We ran GGA-PBEsol on BaPbHfNbO6 (I-4m2) and found that its volume is 13.7 Å³ per atom.

We ran HISS on CoPt7 (Fm-3m) (remark: doubtful) and found that its volume is 14.8 Å³ per atom.

We ran HSE12 on Au4CuGa (Cmmm) (remark: doubtful: it relaxed to a cell whose proportions differ from the given one's by over 8%) and found that its volume is 16.2 Å³ per atom.

Measurements on KNbO3 (P4mm) find a volume of 12.98 Å³/atom (diffraction). We ran SCAN+rVV10 on tetragonal perovskite potassium niobium oxide and found that its volume is 12.8 Å³ per atom.

When Be2Mg3Se2Te3 (R3m) ((0001) in-plane biaxial strain of -2%) is calculated with r2SCAN+rVV10, the volume is 25.4 Å³ per atom.

When Cu6SiO8 (F-43m) is calculated with GGA-PBEsol, the volume is 14.8 Å³ per atom.

As measured, BaCu3O4 (Cmmm) has a volume of 14.97 Å³/atom (diffraction). When barium copper oxide (BaCu3O4) (Cmmm) is calculated with MACE-MPA-0 (machine-learned potential), the volume is 15.6 Å³ per atom.

When intermetallic Zn3Al4Ga (R-3m) is calculated with r²SCAN, the volume is 15.6 Å³ per atom.

When nickel selenide (Ni2Se3) (R-3m) is calculated with r2SCAN+rVV10, the volume is 16.9 Å³ per atom.

When palladium silver selenide (PdAg2Se) (Cmcm) is calculated with r²SCAN, the volume is 18.6 Å³ per atom.

We ran PET-OMat-S (machine-learned potential) on Hf3Ti3CN2 (P31m) and found that its volume is 14.4 Å³ per atom.

When unstrained Te (P3121) is measured, the volume is 33.99 Å³/atom (diffraction). When tellurium (P3121) (-1.2% axial strain in the [0001] direction) is calculated with r²SCAN, the volume is 36.3 Å³ per atom.

When S (Fddd) at ambient pressure is measured, the volume is 25.52 Å³/atom (diffraction). We ran rSCAN on sulphur (Pm-3m) (at p = 1.5 GPa) and found that its volume is 16.6 Å³ per atom.

When Nb2MoAl (Pm-3m) is calculated with PET-MAD-S 1.6 (machine-learned potential), the volume is 16.8 Å³ per atom.

We ran GGA-PBEsol on indium gallium phosphide (In6GaP7) (R3) and found that its volume is 24.5 Å³ per atom.

When ordered Ta0.5Nb0.5Pd2 (Cmmm) ((001) in-plane biaxial strain of -2%) is calculated with MACE-MPA-0 (machine-learned potential), the volume is 15.8 Å³ per atom.